First-principles data

HSE06 run on ordered Si₀.₅Ge₀.₅O₂ (Pnc2) finished: computed maximum gap around the Fermi energy = 4.837 eV, computed gap between the highest occupied and lowest unoccupied levels = 4.837 eV
PBE+D3(BJ) run on ordered Sn₀.₂₅Si₀.₇₅C (P3m1), neutral point defect V_Si (site 2 of 3), under -1.5% of biaxial strain in the (0001) plane (on the ordered crystal's own axes), 32-atom cell finished: computed maximum gap around the Fermi energy = 0.493 eV, computed gap between the highest occupied and lowest unoccupied levels = 0.000 eV
revTPSS run on ordered MoS₁.₅Se₀.₅, isolated sheet finished: computed maximum gap around the Fermi energy = 1.711 eV, computed gap between the highest occupied and lowest unoccupied levels = 1.711 eV
HSE06 run on LiMgH₃ (R3c) finished: computed maximum gap around the Fermi energy = 5.152 eV, computed gap between the highest occupied and lowest unoccupied levels = 5.152 eV
PBEsol run on ordered ZnS₀.₅Se₀.₅ (P-4m2) finished: computed maximum gap around the Fermi energy = 1.561 eV, computed gap between the highest occupied and lowest unoccupied levels = 1.561 eV
HSE06@PBE run on K3NbO8 (I-42m, No. 121), rubidium substituting for potassium (8-fold site), 1 in 12 finished: computed maximum gap around the Fermi energy = 5.156 eV, computed gap between the highest occupied and lowest unoccupied levels = 5.156 eV
PBE run on InTaO₄ (Cmmm), point defect Sn_In, under +2% of biaxial strain in the (100) plane ({110} on the underlying tetragonal axes), 1 in 4 finished: computed maximum gap around the Fermi energy = 1.961 eV, computed gap between the highest occupied and lowest unoccupied levels = 0.000 eV
HSE06@PBE run on Li₃NbS₄ (P-43m), point defect Ga_Li, 16.7% Ga finished: computed maximum gap around the Fermi energy = 2.810 eV, computed gap between the highest occupied and lowest unoccupied levels = 2.810 eV
B3LYP run on Hg₃SeTe₂ (P3m1), neutral point defect V_Te (site 1 of 2), 24-atom cell (remark: doubtful: the k-mesh, or the interpolation on it, may be too coarse) finished: computed maximum gap around the Fermi energy = 0.764 eV, computed gap between the highest occupied and lowest unoccupied levels = 0.764 eV
HSE06 run on Sc₄SnO₈ (C2/m), neutral point defect V_O (next to 2 Sc and 1 Sn), 26-atom cell finished: computed maximum gap around the Fermi energy = 3.382 eV, computed gap between the highest occupied and lowest unoccupied levels = 3.382 eV
r2SCAN+D3(BJ) run on 2H-GaS, point defect P_S, 1 in 16 finished: computed maximum gap around the Fermi energy = 1.334 eV, computed gap between the highest occupied and lowest unoccupied levels = 0.000 eV; vs experimental value: undoped GaS (P63/mmc): band gap = 2.55 eV (derivative of transmittance and reflectance spectra)
r2SCAN run on ScZnInO4 (R3m), B substituting for Zn, 1 in 4 finished: computed maximum gap around the Fermi energy = 2.261 eV, computed gap between the highest occupied and lowest unoccupied levels = 0.000 eV
PBEsol run on ScSi₂NbO₈ (I-4m2), point defect In_Si (site 2 of 2), 1 in 6 finished: computed maximum gap around the Fermi energy = 2.648 eV, computed gap between the highest occupied and lowest unoccupied levels = 0.000 eV
HSE06 run on ordered Ge₀.₂₅Si₀.₇₅ (P3m1) finished: computed maximum gap around the Fermi energy = 0.981 eV, computed gap between the highest occupied and lowest unoccupied levels = 0.981 eV
HSEsol run on Al2PAs (R3m), Ge substituting for Al (next to 1 As and 3 P), under -1.2% of biaxial strain in the (0001) plane ({111} on the underlying cubic axes), 1 in 14 finished: computed maximum gap around the Fermi energy = 1.674 eV, computed gap between the highest occupied and lowest unoccupied levels = 0.000 eV
LDA run on W₂Mo₂Se₇Te (P3m1) finished: computed maximum gap around the Fermi energy = 0.576 eV, computed gap between the highest occupied and lowest unoccupied levels = 0.576 eV